DFT results

LaPt2GeSn [Pmm2], +3% uniaxial strain along [001], other dimensions held; PBEsol; density of states within about 0.2 eV of the Fermi energy: 0.602 states/eV per atom
Hg2Mg3S4Se [R3m]; PBE; calculated lowest direct bandgap: 0.256 eV
ordered Hf0.5Zr0.5O2 [Cmmm, #65]; HSE06@PBE; calculated lowest direct bandgap: 5.668 eV
ordered In0.25Ga0.75Te [P3m1, #156]; PBE+rVV10L (remark: doubtful: the gap is so narrow that the bands may be inverted); conduction-band effective mass: 0.06 m_e
TaMo2N3 [P-3m1]; r2SCAN; density of states within about 0.2 eV of the Fermi energy: 0.550 states/eV per atom
CaNi2Si2 [I4/mmm]; SCAN; calculated band-gap energy: 0.00 eV
ε-Hf3N2; rev-vdW-DF2; density of states within about 0.2 eV of the Fermi energy: 0.316 states/eV per atom
ordered W0.5Mo0.5O3 [Pmm2, #25], [010], [100] shear strain component = +3.38%; SevenNet-l3i5 (machine-learned potential); energy difference ΔE with respect to the unstrained lattice: 3.062 meV per atom; τ: 1.996 GPa
Ta3NbSi4C8 [I-4m2]; PET-OMAD-S (machine-learned potential); heat of formation: 0.15 eV/atom
MoNb2N3 [Immm]; WC; density of states within about 0.2 eV of the Fermi energy: 0.578 states/eV per atom
Al1 O3 Y1 [P3m1, #156]; LDA; harmonic mean of the directional hole effective masses: 1.253 m_e
WMo2S4TeSe, sheet, +3% biaxial strain in its plane; LAK (remark: doubtful); ionisation energy: 5.27 eV
vacancy-ordered double perovskite Rb2TeCl6 [Fm-3m]; GW (G0W0@PBE); calculated lowest direct bandgap: 4.575 eV
N2 O1 Si1 Ti1 [Cc, #9]; PBEsol (remark: doubtful); conduction-band effective mass: 4.53 m_e
ordered GaTe0.5Se0.5 [R3m, #160], -1.5% equibiaxial strain in (0001); PBE+D3(BJ); out-of-plane strain ε_⊥ for the (0001) orientation: 1.068 %
calcite-type vanadium borate; MACE-MPA-0 (machine-learned potential); frequency of the lowest Γ-point optical mode (negative values denote imaginary frequencies): 186.9 cm-1
Al2 Mg3 O6 [R3m, #160], +1.6% equibiaxial strain in (0001); PBEsol; atomic volume: 10.7 Å3/atom
manganese(II) telluride [Fm-3m, #225]; PBE (remark: not the ground state); atomic volume: 23.3 Å3/atom; vs expt.: MnTe (P63/mmc): volume 26.62 Å³/atom (diffraction)
In1 N2 Y1 [P4/mmm, #123]; PBE (remark: doubtful); density of states within about 0.2 eV of the Fermi energy: 0.036 states/eV per atom
FeIrNi2 [Pmm2]; PBE (remark: doubtful); density of states within about 0.2 eV of the Fermi energy: 1.083 states/eV per atom
Mo1 Nb1 S4 [P-6m2, #187]; r2SCAN; density of states within about 0.2 eV of the Fermi energy: 0.416 states/eV per atom
Ge1 Hf1 O8 Si2 [I-4m2, #119], -0.8% equibiaxial strain in (001); PBE; out-of-plane strain ε_⊥ for the (001) orientation: 0.609 %
Ag2 Cd1 Ge1 [Fm-3m, #225]; SevenNet-l3i5 (machine-learned potential); heat of formation: 0.09 eV/atom
Ag2 Gd1 S3 Tl1 [Pnma, #62]; PBE+U; calculated k-mesh bandgap (can be wider than the actual bandgap, values under 0.1 eV given as 0): 1.47 eV